DFT results

orthorhombic AlNi2 (Cmc2_1); PET-MAD-S 1.6 (machine-learned potential); wavenumber of the lowest-lying optical phonon at the Brillouin zone centre (negative if imaginary) 86.03 1/cm
BaMgZnGa2 (I-4m2); LDA; N(E) within ~0.2 eV of E_F 0.465 states/eV per atom
CuAlSn2O6 (R3); r2SCAN; N(E) within ~0.2 eV of E_F 0.646 states/eV per atom
triclinic Ca2AsP3N8 (P1); LDA; computed band gap 2.99 eV
trigonal In3NPSb (P3m1); HISS; N(E) within ~0.2 eV of E_F 0.094 states/eV per atom
tetragonal calcium hydride (P4_2/mnm); PBEsol+D3; computed band gap 2.51 eV
tetragonal AlGaScN3 (I4mm), +1.6% uniaxial strain along [001]; r2SCAN; V/N 9.9 Å3/atom
orthorhombic CoZnTi4N2 (Amm2); PBEsol; ΔH_f -1.14 eV per atom
rhombohedral cesium hexafluoroaurate (R-3m), +1% biaxial strain in the (0001) plane, other dimensions held; PBEsol; computed minimum vertical band gap 2.420 eV
La3SbBiAs (C2/c), at 2 GPa; r2SCAN (remark: without LO-TO splitting); highest optical phonon frequency at Γ 155 1/cm
tetragonal AuTaTi (P4/nmm); LDA; V/N 16.4 Å3/atom
famatinite Cu3SbS4, +2.4% biaxial strain in the (100) plane; HSE06; V/N 20.1 Å3/atom; vs expt.: unstrained Cu3SbS4 (I-42m): volume = 19.49 Å³/atom (diffraction)